First-principles data

Within GGA-PBEsol, the (001) surface of PtSnS (space group P213) (9.2 Å film) is found to have an electron affinity of 4.6 eV.
the Ta2O5(010) surface (space group Cmmm, orthorhombic) (13.0 Å thick layer) was studied in HSE06@PBE, where its electron affinity equals 4.0 eV. As measured, Ta2O5 (phase not stated) has an electron affinity of 3.2 eV.
A freestanding sheet of ordered Mo0.5W0.5S2 (space group Cm, monoclinic) (2L) was studied in DFT-LDA (remark: doubtful), where its electron affinity equals 4.4 eV.
the GaP(110) surface (9.6 Å thick layer) was studied in PBE+D4, where its electron affinity equals 4.3 eV. Measurements on the (110) surface of GaP (F-43m) find an electron affinity of 3.74 eV ((110) face, photoemission ionisation energy less the band gap).
A (11-20) surface slab of MgSiAs2 (thickness: approx. 10 Å, indexing: ordered cell, substitution: Bi for outermost As) was studied in GGA-PBE, where its electron affinity equals 4.1 eV.
the HfTe2(001) surface (space group Fd-3m, cubic) (8.4 Å thick layer) was studied in r2SCAN meta-GGA, where its electron affinity equals 4.9 eV.
Within GGA-PBE, a sheet of ZrSn2Se6 (space group C2/m) (1 layer) is found to have an electron affinity of 5.5 eV.
The (010) surface of SrSnS2 (space group P21/c) (17.5 Å film) was studied in r2SCAN meta-GGA, where its electron affinity equals 2.2 eV.
Within GGA-PBE, the AlGaInAs3(010) surface (space group Imm2, orthorhombic) (4.2 Å thick layer) is found to have an electron affinity of 3.9 eV.
Within GGA-PBEsol, the (11-20) surface of MgZn3O4 (space group R3m) (4.8 Å film) is found to have an electron affinity of 3.9 eV.
the Ga3P2As(100) surface (space group Imm2, orthorhombic) (5.8 Å thick layer) was studied in PBEsol+D3, where its electron affinity equals 5.0 eV.
Within DFT-LDA, the AlGa2N3(11-20) surface (space group P3m1, trigonal) (6.3 Å thick layer) is found to have an electron affinity of 4.0 eV.
the β-Ge3N4(0001) surface (space group P6_3/m, hexagonal) (6.2 Å thick layer) was studied in GGA-PBE, where its electron affinity equals 5.2 eV.
Within HSE06 hybrid DFT, a freestanding sheet of ordered In0.5Ga0.5S (space group R3m, rhombohedral) (3L) (remark: doubtful) is found to have an electron affinity of 3.8 eV.
A freestanding sheet of ordered Hf0.4Zr0.6S2 was studied in GGA-PBEsol, where its electron affinity equals 5.4 eV.
the monoclinic GaInO3(100) surface (12.7 Å thick layer) was studied in DFT-LDA, where its electron affinity equals 5.3 eV.
A freestanding sheet of alpha-SnO (1L nanosheet) was studied in PBEsol+D3, where its electron affinity equals 2.3 eV. When SnO (P4/nmm) is measured, the electron affinity is 3.8 eV (printed film about 4 nm thick, UPS).
Within revPBE, the (110) surface of zinc-blende SiGe (space group F-43m) (9.8 Å film, hydrogen-capped) is found to have an electron affinity of 3.3 eV.
Within r2SCAN meta-GGA, a freestanding sheet of 1T-PtSSe (2L) (remark: doubtful) is found to have an electron affinity of 5.5 eV.
Within HSE06@PBE, a (010) slab of demicheleite-(I) (BiSI) (space group Pnma, orthorhombic) (6.2 Å thick layer) is found to have an electron affinity of 3.8 eV. In experiments on BiSI (Pnma), the electron affinity is 4.3 eV (film, nanostructure, UPS ionisation energy minus optical gap).
Within GGA-PBE, a freestanding sheet of Al2In2Se3Te3 (remark: doubtful) is found to have an electron affinity of 5.1 eV.
V_Pb^{0} in a sheet of PbSn3O4 (supercell of 32 atoms) was studied in r2SCAN+rVV10 (remark: doubtful), where its electron affinity equals 4.5 eV.
The (11-20) surface of LiBSe2 (space group P3m1) (7.0 Å film) was studied in GGA-PBE, where its electron affinity equals 3.4 eV.
A (001) surface slab of SnO2 (approximately 8 Å thick) was studied in GGA-PBEsol, where its electron affinity equals 6.6 eV.